[optB88-vdW] Hf5N4 (I4/m): electronic DOS in a window of about ±0.2 eV centered on the Fermi energy = 0.428 states/eV per atom
[rVV10] ordered Zr0.5Ti0.5Se2 (P2/m), uniaxial strain ε = -2% along [010]: electronic DOS in a window of about ±0.2 eV centered on the Fermi energy = 0.218 states/eV per atom, total energy per atom referenced to zero strain = 3.037 meV/atom, uniaxial stress σ (positive in tension) = -1.940 GPa
[DFT-LDA] NbS (P-6m2), (10-10) plane strained biaxially by -1%: electronic DOS in a window of about ±0.2 eV centered on the Fermi energy = 0.612 states/eV per atom, mean carrier speed at the Fermi energy = 5.681 10⁵ m/s
[hybrid DFT (HSE06)] Ba2SnBi5 (I4mm): electronic DOS in a window of about ±0.2 eV centered on the Fermi energy = 0.388 states/eV per atom
[DFT (PBEsol)] L12 Ni3Ge: electronic DOS in a window of about ±0.2 eV centered on the Fermi energy = 0.592 states/eV per atom, mean carrier speed at the Fermi energy = 1.441 10⁵ m/s, polycrystalline shear modulus in the Voigt-Reuss-Hill approximation = 98.54 GPa, modulus of elasticity (Hill average) = 256.8 GPa, elastic stiffness coefficient c11 = 313.8 GPa, elastic stiffness coefficient c12 = 169.2 GPa [experiment: C11 = 263 GPa (single crystal), C12 = 143 GPa (single crystal)]
[HISS] Ba3BiAs4 (Immm), +1.5% uniaxial strain along [001] (remark: doubtful): electronic DOS in a window of about ±0.2 eV centered on the Fermi energy = 0.187 states/eV per atom
[r²SCAN+rVV10] Ni2CuIn5 (Imm2): electronic DOS in a window of about ±0.2 eV centered on the Fermi energy = 0.453 states/eV per atom
[HSEsol] Pd3Se2 (R32): electronic DOS in a window of about ±0.2 eV centered on the Fermi energy = 0.276 states/eV per atom, polycrystalline shear modulus in the Voigt-Reuss-Hill approximation = 37.66 GPa, modulus of elasticity (Hill average) = 101.3 GPa, elastic stiffness coefficient c11 = 166.7 GPa, elastic stiffness coefficient c12 = 108.8 GPa, elastic stiffness coefficient c13 = 65.49 GPa
[SCAN] RhPdNi2Si2 (P4mm), on the lattice of RhPdNi2Ge2: electronic DOS in a window of about ±0.2 eV centered on the Fermi energy = 0.351 states/eV per atom
[N12] NiAs-type BeTe (P63/mmc): electronic DOS in a window of about ±0.2 eV centered on the Fermi energy = 0.166 states/eV per atom, mean carrier speed at the Fermi energy = 5.912 10⁵ m/s
[DFT (PBEsol)] Pd5Ag4 (I4/mmm): electronic DOS in a window of about ±0.2 eV centered on the Fermi energy = 0.539 states/eV per atom
[DFT (PBEsol)] CoNi3Ag4 (R3m): electronic DOS in a window of about ±0.2 eV centered on the Fermi energy = 1.080 states/eV per atom, near-EF spin polarization = -64.02 %, largest on-site spin moment = 1.793 μ_B